DFT results

crystal; space group; system; observed; theory; remark; result
Sc3In3AlN7; Cm; +2% biaxial strain in the (001) plane; -; MACE-MPA-0 (machine-learned potential); -; mean atomic volume 12.1 Å^3/atom
PbC6; P6/mmm; -; -; PBE; -; mean atomic volume 17.2 Å^3/atom
Ni3Ag4; I4/mmm; on the lattice of Ni3Cu4; -; vdW-DF-C09; -; calculated electronic band gap 0.00 eV
Ag3Cu3Sn2; P-6m2; -; -; PBEsol; -; mean atomic volume 16.1 Å^3/atom
NbMo2; Fmmm; -; -; PBE; -; mean atomic volume 16.5 Å^3/atom
ordered Cd0.5Hg0.5S0.5Te0.5; P4/mmm; at 4.5 GPa; -; r2SCAN; -; "average DOS within approximately ±0.2 eV of the Fermi level 0.210 states/eV per atom; average vF 8.383 10⁵ m/s"
LaCu2Ge2; I4/mmm; -; -; LDA; -; average DOS within approximately ±0.2 eV of the Fermi level 0.289 states/eV per atom
Sn2GeSiO8; Imm2; -3.6% biaxial strain in the (001) plane, other dimensions held; -; rigid-ion Morse (force field); -; "elastic strain energy 50.28 meV atom⁻¹; average in-plane normal stress (+ tensile, − compressive) -23.67 GPa"
HfPtS4; P2/m; -; -; rev-vdW-DF2; doubtful: it includes the strain energy of another functional's geometry; formation energy from the elements -1.11 eV per atom
Hf2W5N7; C2/m; -; -; PET-OMAD-S (machine-learned potential); -; formation energy from the elements -0.57 eV per atom
Pt2NiAg2Cu7; Pmm2; -1% biaxial strain in the (001) plane; -; EAM (force field); -; "elastic strain energy 0.795 meV atom⁻¹; average in-plane normal stress (+ tensile, − compressive) -1.001 GPa"
B1 zirconium nitride; -; -; C44 138 GPa (rock salt), Poisson's ratio 0.26, Debye temperature 515 K (B1, calorimetric, computed per mole of metal atoms, not per mole of all atoms, low-temperature specific heat); LDA; -; "single-crystal elastic constant C44 125.6 GPa; isotropic Poisson ratio (VRH) 0.255; aggregate compressional wave velocity VP 8.241 km/s; transverse sound velocity vt of the polycrystalline aggregate 4.726 km/s; elastic Debye temperature θD 689.5 K"